First-principles data

[optB88-vdW] (001) tetragonal CoAl4 surface (space group I4/m), 5.7 Å film: work function = 4.34 eV
[LDA] trigonal InGa5N6 (space group P3m1): computed widest gap near the Fermi level = 0.932 eV, computed gap between filled and empty levels = 0.932 eV
[PBE] orthorhombic TiMo5Co4Si6 (space group Amm2): energy of formation = -0.48 eV per atom
[optB88-vdW] Ta2NbC3 (space group P-3m1), neutral C vacancy (next to 3 Nb and 3 Ta), 24-atom cell, from the pure elements (remark: doubtful: it includes the strain energy of another functional's geometry): defect formation energy = 0.85 eV
[r2SCAN+rVV10] (11-20) rhombohedral NiAgAl2 surface (space group R-3m), 4.2 Å film: density of states within about 0.2 eV of the Fermi level = 0.665 states/eV per atom
[PW91] PbBrCl, sheet: electron affinity = 4.31 eV
[PBE+D3(BJ)] (100) cristobalite-like boron arsenate surface, 4.6 Å film (remark: doubtful: it includes the strain energy of another functional's geometry): surface energy = 1.40 J/m²
[PBEsol] RuIrCo3 (space group I4mm), (110) surface, 7.4 Å film: surface energy = 3.01 J/m²
[PBE] Ba2YTi3O8 (space group P4/mmm), neutral O vacancy (site 3 of 3), 28-atom cell: mean outward shift of the defect site's first shell of neighbours = 0.219 Å, largest shift of a host atom = 0.241 Å
[r2SCAN] hexagonal La2Al2I (space group P63/mmc), neutral La monovacancy, 40-atom cell: mean outward shift of the defect site's first shell of neighbours = 0.015 Å, largest shift of a host atom = 0.037 Å
[PBEsol] WTiC2 (space group P-6m2), (11-20) surface, 7.2 Å film: work function = 4.32 eV
[PBE+D3(BJ)] trigonal Ti2Sn3S5Se5 (space group P3m1), Sb at the Sn position (site 3 of 3), 16.7% Sb: lattice constant a = 3.645 Å, lattice constant c = 29.17 Å, mean distance from the doped site to its 6 nearest neighbours = 2.733 Å, change in volume per atom = -0.050 %
[PBEsol] L10 MnGa (space group P4/mmm), (110) surface, 11.5 Å film (remark: doubtful: it includes the strain energy of another functional's geometry): surface energy = 1.80 J/m²
[PBEsol] (111) CaF2-type nickel disilicide surface, 9.4 Å film: density of states within about 0.2 eV of the Fermi level = 0.359 states/eV per atom
[PET-OMAD-S (machine-learned potential)] rock-salt indium nitride: longitudinal speed of sound in a polycrystal = 5.988 km/s, transverse speed of sound in a polycrystal = 3.424 km/s, elastic Debye temperature = 487.1 K [experiment: InN (wurtzite, P63mc): Debye temperature 660 K (calorimetric, calorimetry)]
[PBE] orthorhombic MnZn5Se6 (space group Pmm2), Te at the Se position (site 4 of 4), 1 in 12: net spin moment of the cell = 10 μB, largest spin moment on one atom = 4.135 μB
[MACE-MPA-0 (machine-learned potential)] Zn3CdS3Se (space group Amm2): energy of formation = -0.71 eV per atom
[PBE] zinc-blende CdSe (space group F-43m): longitudinal speed of sound in a polycrystal = 3.506 km/s, transverse speed of sound in a polycrystal = 1.690 km/s, elastic Debye temperature = 182.9 K [experiment: CdSe (P63mc): longitudinal speed of sound 3.68 km/s (polycrystal, 295 K, ultrasonic pulse-echo), transverse speed of sound 1.54 km/s (300 K), Debye temperature 182 K]
[PBE] HfPtS4, 2D sheet: electron affinity = 5.19 eV
[r2SCAN] monoclinic Zr2Pt2Si3Ge (space group Pm): density of states within about 0.4 eV of the Fermi level = 0.312 states/eV per atom
[LDA] TiSSe (space group R3m), sheet, 1 layer (remark: doubtful): ionization potential = 6.35 eV
[r2SCAN+rVV10] Cu3Ti-type Cu3Sn: density of states within about 0.2 eV of the Fermi level = 0.255 states/eV per atom
[optB88-vdW] cubic actinium dihydride (space group Fm-3m), neutral Ac monovacancy, 48-atom cell, H-rich (remark: doubtful: it includes the strain energy of another functional's geometry): defect formation energy = 1.06 eV
[PBE] tetragonal Ta2Ti2PN3 (space group I4/mmm) (remark: doubtful: it includes the strain energy of another functional's geometry): energy of formation = -0.97 eV per atom
[PBE] (11-20) rhombohedral SnPbSTe surface (space group R3m), 6.6 Å film: computed smallest direct gap = 0.722 eV
[PBE] (11-20) rhombohedral ordered Cd0.5Zn0.5S surface (space group R3m), 5.9 Å film: ionization potential = 5.95 eV
[r2SCAN] (010) monoclinic In3NPAs surface (space group Cm), 8.1 Å film: electron affinity = 4.24 eV
[r2SCAN+D3(BJ)] Sb2Te3 (space group R-3m), sheet, 2 layers: ionization potential = 4.69 eV
[LDA] monoclinic Hf2ZrTi3NiAl2 (space group Pm): energy of formation = -0.29 eV per atom
[r2SCAN] monoclinic ordered Sn0.1Si0.4Ge0.5 (space group Cm), neutral Si monovacancy (site 2 of 2), 30-atom cell, from the pure elements (remark: doubtful: it includes the strain energy of another functional's geometry): defect formation energy = 2.89 eV
[r2SCAN] CsOs2O6 (space group I41/amd), H substituting for O, 1 in 24: density of states within about 0.4 eV of the Fermi level = 0.535 states/eV per atom
[PET-OMat-S (machine-learned potential)] (111) cubic FeCo3 surface (space group Pm-3m), 4.0 Å film: surface energy = 2.14 J/m²